First-principles data

DFT-HSE06 gives FeCa₅Si₆O₁₈ (P1̄) a calculated band gap of 3.97 eV.

an optimally tuned hybrid predicts that rhombohedral Al₄C₃ (R3̄m) has a calculated band gap of 2.37 eV. Experimentally, Al4C3 (R-3m) has a band gap of 2.0 eV (approximate value).

DFT-r2SCAN gives Pt₇Sb₃ (I4/mmm) a calculated band gap of 0.00 eV.

r²SCANh gives Mg7HgCd16S24 (Pm) a calculated band gap of 2.75 eV.

G0W0 with spin-orbit coupling predicts that Ba3PdBi2 (Pnma) has a calculated band gap of 0.47 eV.

DFT-HSE06 predicts that CuAgS (Cmcm) has a calculated band gap of 1.02 eV. As measured, CuAgS (room-temperature orthorhombic (beta), Cmc21) has a band gap of 1.25 eV (powder, 300 K, diffuse reflectance).

DFT-HSE06 predicts that InYBa₂Se₅ (Cmc2₁) has a calculated band gap of 2.03 eV. In the lab, InYBa2Se5 (Cmc21) shows a band gap of 2.31 eV (powder, diffuse reflectance).

DFT-HSE06 predicts that ordered Hf₀.₅Zr₀.₅O₂ (P2₁/c) has a calculated band gap of 5.39 eV.